First-principles data

Q: What does r²SCAN50 give for C40 CrSi2 (P6_222) (uniaxial ε_[11-20] = +2%, ε⊥ = 0)?
A: The calculated electronic band gap is 3.92 eV.
When unstrained CrSi2 (P6222) is measured, the band gap is 0.35 eV.

Q: What does HSEsol give for BaSc2S4O12 (P-1)?
A: The calculated electronic band gap is 5.11 eV.

Q: What does HSE06 give for Sn2Te3 (tin telluride) (P1) (biaxially strained by -0.5% in the (001) plane)?
A: The calculated electronic band gap is 0.60 eV.

Q: What does HSE06 give for Ti2PtCuAl2 intermetallic (P-6m2) (uniaxial strain ε = -1.6% along [1-100])?
A: The calculated electronic band gap is 0.00 eV.

Task: estimate the HSEsol result for AgAlSnS4 (silver aluminum tin sulfide) (C2) (lattice parameters set to AgAlGeS4 values).
Answer: calculated electronic band gap 2.01 eV

Q: What does SCAN give for Ni2PdSn2 intermetallic (P3m1) (biaxially strained by +1.5% in the (0001) plane)?
A: The calculated electronic band gap is 0.00 eV.

Q: What does GW (G0W0 from r²SCAN) give for C10H6F6N2O2 (P-1)?
A: The calculated electronic band gap is 5.60 eV.

Q: What does r2SCAN give for Sr2Cr2O5 (strontium chromium oxide) (Pmmm) (spins antiparallel between neighbouring (001) planes)?
A: The calculated electronic band gap is 0.00 eV.

Q: What does rev-vdW-DF2 give for Ta2MoS4Se2 (P-6m2)?
A: The calculated electronic band gap is 0.00 eV.

Q: What does HISS+SOC give for NaIn2Br3 (sodium indium bromide) (Immm)?
A: The calculated electronic band gap is 2.41 eV.

Task: estimate the GW (G0W0 from r²SCAN) result for C18H12ClN3O3 (P-1).
Answer: calculated electronic band gap 4.27 eV

Q: What does r2SCAN give for BaCuSO (Pmmm) (uniaxial strain ε = +0.75% along [001])?
A: The calculated electronic band gap is 0.00 eV.

Task: estimate the HSE06 result for RbIF (I4/mmm).
Answer: calculated electronic band gap 2.56 eV

Task: estimate the HSE06 result for Sr6AsP2At3 (C2/m) (uniaxial strain ε = -1% along [100]).
Answer: calculated electronic band gap 2.22 eV

Q: What does r2SCAN give for AgCu4NiSn2 intermetallic (Pm) (biaxially strained by +1% in the (010) plane)?
A: The calculated electronic band gap is 0.00 eV.

Task: estimate the r²SCAN+rVV10 result for Nb2W2S7Se (P3m1).
Answer: calculated electronic band gap 0.00 eV

Q: What does HISS give for Ag2F3 (silver fluoride) (R-3c) (R-3c starting geometry) (remark: doubtful: the run may have ended in a false, metastable or unconverged electronic or spin state)?
A: The calculated electronic band gap is 0.00 eV.

Q: What does HISS give for Na2IrF6 (sodium iridium fluoride) (P-31m) (pressurized to 5 GPa)?
A: The calculated electronic band gap is 3.23 eV.

Task: estimate the HSE06 result for Al5Ga3N4As4 (Cm).
Answer: calculated electronic band gap 0.00 eV

Q: What does LDA give for Pb3SnCd2Te6 (lead tin cadmium telluride) (P3m1) (remark: doubtful: the gap is so narrow that the bands may be crossed or inverted)?
A: The calculated electronic band gap is 0.05 eV.

Q: What does PBEsol give for Cu7Ag intermetallic (P-6m2) (biaxially strained by +1.5% in the (10-10) plane)?
A: The calculated electronic band gap is 0.00 eV.

Task: estimate the HISS result for CH3N3O2Se (P-1) (biaxially strained by +0.8% in the (010) plane).
Answer: calculated electronic band gap 5.83 eV

Task: estimate the LDA result for NbSnS2Se2 (R3m) (pressurized to 3 GPa).
Answer: calculated electronic band gap 0.00 eV

Q: What does HSE06 give for AgAlO2 (P63/mmc)?
A: The calculated electronic band gap is 2.91 eV.
In experiments on AgAlO2 (orthorhombic β, Pna21), the band gap is 2.95 eV.

Q: What does OFR2 give for InGeP (Cm)?
A: The calculated electronic band gap is 0.00 eV.

Task: estimate the HSEsol result for In5P2As2Sb (R3m).
Answer: calculated electronic band gap 0.00 eV

Q: What does HSE06 give for VF3 (vanadium fluoride) (Pm-3m) (spin spiral, turn angle 90°) (remark: doubtful: the cells may be in different spin or electronic states, so their differences needn't come from the stated change)?
A: The calculated electronic band gap is 2.39 eV.

Task: estimate the HSE06 result for Ti2Mn2Ni2GaAl (P-4m2).
Answer: calculated electronic band gap 0.35 eV

Q: What does r2SCAN give for RhAl5Ir3 intermetallic (Imm2)?
A: The calculated electronic band gap is 0.00 eV.

Task: estimate the r2SCAN result for Ti4PbN2 (titanium lead nitride) (Cmcm).
Answer: calculated electronic band gap 0.00 eV

Q: What does HISS give for Zr2Si (zirconium silicide) (I4/mcm)?
A: The calculated electronic band gap is 0.00 eV.
Experimentally, Zr2Si (I4/mcm) has a band gap of 0 eV (tetragonal, metallic, no gap).

Task: estimate the HSE06 result for scheelite-type ScVO4.
Answer: calculated electronic band gap 4.08 eV
In experiments on ScVO4 (I41/amd), the optical gap is 3.49 eV (77 K, lowest band of the luminescence excitation spectrum).